At the GGA-PBEsol level, K4CdAs2 (R-3m) shows a V/N of 37.3 Å³/atom. When it is measured, the volume is 38.42 Å³/atom (diffraction).
At the SCAN+rVV10 level, Ta2Ti3Ir (R-3m) shows a V/N of 16.3 Å³/atom.
According to r²SCAN, stannite-type Cu2CdSiTe4 (ε_biax = +1% in the (110) plane) has a V/N of 28.4 Å³/atom.
At the GGA-PBEsol level, molybdenum dinitride (MoN2) (P6_3/mmc) ([11-20] axis strained uniaxially by -2.4%) shows a lowest zone-center optical phonon frequency (negative if imaginary) of 162.1 cm^-1, an average lattice thermal conductivity at room temperature of 133.4 W/(m K), a lattice thermal conductivity perpendicular to the c axis at room temperature of 131.7 W/(m K), a κph ∥ c at room temperature of 136.9 W/(m K) and an orientation-averaged phonon thermal conductivity at room temperature for isotopically pure material of 189.9 W/(m K).
At the r2SCAN+D3(BJ) level, zinc(II) sulfide (ZnS) (P6_3mc) (ε_biax = +2% in the (0001) plane) shows a V/N of 19.8 Å³/atom. Measurements on unstrained ZnS (16-layer polytype, P63mc) find a volume of 19.78 Å³/atom (diffraction).
At the r²SCAN level, HgMgC4N4S4 (I-4) shows a V/N of 20.4 Å³/atom.
At the LDA level, Zr3MoIr2 (Cmmm) (remark: doubtful: it includes the strain energy of another functional's geometry) shows a ΔHf of -0.61 eV/atom.
At the r²SCAN level, TiSi2C3 (P3m1) (at 5 GPa) shows a lattice parameter a of 3.121 angstrom, a lattice parameter c of 7.808 angstrom, a density of 3.530 g cm⁻³, a mean distance to the closest neighbouring atom of 1.897 angstrom, a min. C–1NN distance of 1.866 angstrom and a maximum first-shell bond length around carbon of 2.064 angstrom.
At the PET-MAD-S 1.6 (machine-learned potential) level, YGaTe2 (Amm2) shows a V/N of 27.3 Å³/atom.
According to LDA, 1T-HfTe2 (P-3m1) (at 1 GPa) has a calculated band-gap energy of 0.00 eV.
At the PET-OMat-S (machine-learned potential) level, Ru2Al3 (I4/mmm) ([100] axis strained uniaxially by -2%) (remark: without LO-TO splitting) shows a top zone-centre optical mode of 383 cm^-1.
At the r²SCAN level, ordered Sr0.5Ca0.5O (R-3m) (-4.5% biaxial strain parallel to (11-20), zero out-of-plane strain) shows a mean distance to the closest neighbouring atom of 2.355 angstrom, a min. Ca–1NN distance of 2.326 angstrom and a maximum first-shell bond length around calcium of 2.396 angstrom.
At the HSE level, RaIn2H6 (R3m) shows a calculated minimum direct band gap of 2.810 eV and a hole effective mass mh* harmonically averaged over directions of 1.120 mₑ.
According to HSE, Ta4CO (C2/m) has a calculated band-gap energy of 0.00 eV.
According to r²SCAN, Rb2K3AuO2Te (Pmm2) has a ΔHf of -1.19 eV/atom.
According to HSE, PtAl3 (P-3m1) (remark: doubtful: it includes the strain energy of another functional's geometry) has a ΔHf of -0.44 eV/atom.